Computed values

compound, space group, case, theory, cell volume per atom [Å³ per atom], expt.
RuAl, #123, -, DFT-LDA, 12.9, RuAl (Pm-3m): volume 13.39 Å³/atom (diffraction)
Li2CdSiSe4, I-42m, -, PET-OMAD-S (machine-learned potential), 23.4, -
AcBr2I, #63, -, r2SCAN meta-GGA, 34.9, -
Ca3Hg2Ga, #123, -, HSE06 hybrid DFT, 26.5, -
CaSnCl4, #12, -, rVV10, 28.7, -
Hf2Zr3TaCu2, #107, -, r2SCAN meta-GGA, 19.4, -
La2In3GaAl4, #38, -, r2SCAN meta-GGA, 23.3, -
Ag2CuSbTe4, I-42m, -, HSE06 hybrid DFT, 31.6, -
CsMg4As3, #123, -, DFT (PBEsol), 26.4, -
beta-NbH, -, -, DFT (PBEsol), 10.1, -
chalcopyrite ZnGeAs2, #122, +1.2% (001) biaxial strain, r2SCAN meta-GGA, 22.8, unstrained ZnGeAs2 (I-42d): volume 22.40 Å³/atom (diffraction)
Ti4C, Pm-3m, -, HSEsol, 14.6, -
Ti2CuGe, P4/mmm, +0.5% biaxial strain in the (001) plane, HSE06 hybrid DFT, 14.8, -
RaSnCl3F3, #1, -, DFT (PBEsol), 24.2, -
COS, R3m, at 1.5 GPa, DFT-LDA, 16.3, -
SrPb5Te6, #12, -, vdW-DF-cx, 34.8, -
ordered Sn0.5Ge2.5N4, #216, -, r2SCAN meta-GGA, 10.5, -
MgRuCoSi, F-43m, -, SCAN, 12.0, -
SrCaMgAsP, #36, -, DFT-LDA, 24.1, -
WCuNi2, #119, -, r2SCAN meta-GGA, 11.9, -
CsCu3O2, #164, -, DFT (PBEsol), 20.5, volume 21.65 Å³/atom (diffraction)
GaSc2AlN4, #8, -, HSE06 hybrid DFT, 10.1, -
AuAgBr6, #149, -, r²SCAN-L, 27.9, -
Zn2Ga3AlO8, R-3m, +3% biaxial strain in the (0001) plane, SevenNet-l3i5 (machine-learned potential), 11.0, -
MgHfPt4Zn2, P4/mmm, -, DFT (PBEsol), 15.3, -
H4SnN2F2, #12, -, DFT-LDA, 8.7, "volume 9.46 Å³/atom (293 K, diffraction)"
SnGe4C, Imm2, at 3 GPa, SevenNet-l3i5 (machine-learned potential), 20.3, -
ordered Zr0.5Ti0.5O2, #5, -1.5% (001) biaxial strain, PET-MAD-S 1.6 (machine-learned potential), 12.8, -
CrSe2, #205, -, r²SCAN+rVV10, 18.8, -
PbAlBHfSe6, #146, -, LAK, 27.0, -
LaPbO2Br, I4mm, -, r2SCAN meta-GGA, 22.3, -
rhombohedral WS2, -, +3% (0001) biaxial strain, PET-OMat-S+D3(BJ) (machine-learned potential), 18.4, unstrained WS2 (R3m): volume 17.74 Å³/atom (diffraction)